Formula & Space group & System & experimental value & Functional & Remark & Result \\
\hline
CeOS & F$\bar{4}$3m & - & - & r2SCAN+D3(BJ) & doubtful & mean electron mass 3.32 m_e \\
HfSSe & C2/m & - & - & rev-vdW-DF2 & doubtful & mean electron mass 0.45 m_e \\
HfTiN2 & P4/mmm & - & - & DFT-PBEsol & - & density 10.11 g/cm³; mean distance to the nearest neighbour 2.183 Å; lattice constant a 3.094 Å; lattice constant c 4.366 Å; mean distance from the Ti site to its 6 nearest neighbours 2.186 Å \\
Al$_{3}$Cu$_{2}$Rh & Fmm2 & at 5 GPa & - & DFT-r2SCAN & - & volume 13.3 Å³/atom \\
GaNi$_{5}$Tb & Pnma & - & - & DFT-PBE & - & volume 13.5 Å³/atom \\
NbTa$_{2}$VO$_{8}$ & Cmm2 & - & - & DFT-PBEsol & - & energy of formation -2.65 eV/atom \\
YNaF$_{4}$ & R$\bar{3}$m & - & - & DFT (LDA) & - & volume 12.8 Å³/atom \\
Zn$_{3}$Mn & P4/mmm & +2.25% biaxial strain in the (100) plane & - & DFT-PBEsol & - & net moment 0.00 μB/atom \\
Al$_{3}$CuCo & P3m1 & +1% biaxial strain in the (11-20) plane & - & CHGNet 0.3.0 (machine-learned potential) & - & energy relative to the unstrained cell 1.006 meV/atom; mean in-plane stress, positive in tension 1.127 GPa \\
AlCd$_{3}$ & P4/mmm & - & - & PBE+SOC & doubtful & mean Fermi velocity 12.40 10⁵ m/s \\
ZrN & P6$_{3}$/mmc & - & - & DFT (LDA) & - & density of states within about 0.2 eV of the Fermi level 0.253 states/eV per atom \\
NaLiVF6 & P1 & - & - & PBE+U & - & energy of formation -3.15 eV/atom \\
OsLiO$_{3}$ & R$\bar{3}$c & -3% biaxial strain in the (0001) plane & - & RPBE & - & density of states within about 0.2 eV of the Fermi level 0.574 states/eV per atom \\
Ni$_{3}$Pt$_{2}$Fe$_{5}$ & P2/m & at 12 GPa & - & DFT-PBEsol & - & volume 11.3 Å³/atom \\
CoMnSr$_{2}$O$_{6}$ & P4/mmm & - & - & PBE+U & - & density of states within about 0.2 eV of the Fermi level 0.471 states/eV per atom; spin polarisation near the Fermi level -47.09 %; largest spin moment on one atom 2.977 μB \\
Zn$_{2}$Na & P6/mmm & - & - & PET-OMAD-S (machine-learned potential) & - & lowest optical phonon at the zone centre (negative if imaginary) 65.54 cm⁻¹ \\
BiSbSTe2 & - & sheet & - & DFT-PBE & doubtful & ionization energy 6.14 eV \\
ordered W$_{0.25}$Mo$_{0.75}$Ni & P$\bar{6}$m2 & - & - & WC & - & density of states within about 0.2 eV of the Fermi level 1.015 states/eV per atom \\
YScN2 & P4/mmm & - & - & PET-OMat-S (machine-learned potential) & without LO-TO splitting & top optical phonon 507 cm-1 \\
K$_{2}$Br$_{3}$ & R$\bar{3}$c & at 4 GPa & - & DFT-PBEsol & - & change in volume -20.27 % \\
Hg$_{6}$Gd$_{3}$Ge$_{5}$ & Pmmn & - & - & PBE+U & - & lattice constant a 4.082 Å; lattice constant b 13.27 Å; lattice constant c 12.16 Å \\
VLaBa$_{2}$O$_{6}$ & I4/m & - & - & PET-OMat-S (machine-learned potential) & - & shear modulus (Hill average) 36.51 GPa; Young's modulus (Hill average) 99.63 GPa; elastic constant C11 180.0 GPa; elastic constant C12 94.17 GPa; elastic constant C13 81.57 GPa; elastic constant C33 233.1 GPa \\
WTiO$_{5}$ & C2 & on the lattice of HfWO5 & - & DFT-r2SCAN & - & mean distance to the nearest neighbour 1.866 Å; mean distance from the Ti site to its 6 nearest neighbours 2.031 Å \\
Ga$_{4}$Eu & I4/mmm & +1.5% biaxial strain in the (001) plane & unstrained Ga4Eu (tetragonal BaAl4-type, I4/mmm): a = 4.39, c = 10.672 Å (90 K, single crystal X-ray diffraction) & DFT-PBE & - & lattice constant a 4.497 Å; lattice constant c 10.48 Å; density 6.748 g/cm³; mean distance to the nearest neighbour 2.733 Å; shortest distance from Eu to its first shell of neighbours 3.415 Å; longest distance from Eu to its first shell of neighbours 3.453 Å \\
NiScAs & F$\bar{4}$3m & - & - & DFT-PBEsol & - & bulk modulus 129 GPa \\
NiTa$_{2}$Se$_{5}$ & - & free-standing 2D crystal & - & DFT-PBEsol & - & work function 4.95 eV \\
1T-HfS2 & P-3m1 & +0.5% biaxial strain in the (0001) plane & - & DFT (LDA) & - & volume 20.9 Å³/atom \\
TaCo3 & Pm-3m & on the lattice of TaRu3 & - & DFT-PBE & without LO-TO splitting & top optical phonon 132 cm-1 \\
ordered Cd$_{0.4}$Zn$_{0.6}$Se & R3m & - & - & DFT-PBEsol & - & volume 24.6 Å³/atom \\
Pt$_{2}$Mg & Fd$\bar{3}$m & on the lattice of NaPt2 & - & DFT-PBE & - & computed band gap 0.00 eV \\
AlCuCo & P3m1 & - & - & LDA (VWN) & - & density of states within about 0.2 eV of the Fermi level 0.901 states/eV per atom; mean Fermi velocity 2.584 10⁵ m/s; spin polarisation near the Fermi level -38.58 %; largest spin moment on one atom 0.816 μB \\
KTeSeO$_{6}$ & Imma & - & - & DFT-PBE & - & density of states within about 0.4 eV of the Fermi level 0.094 states/eV per atom \\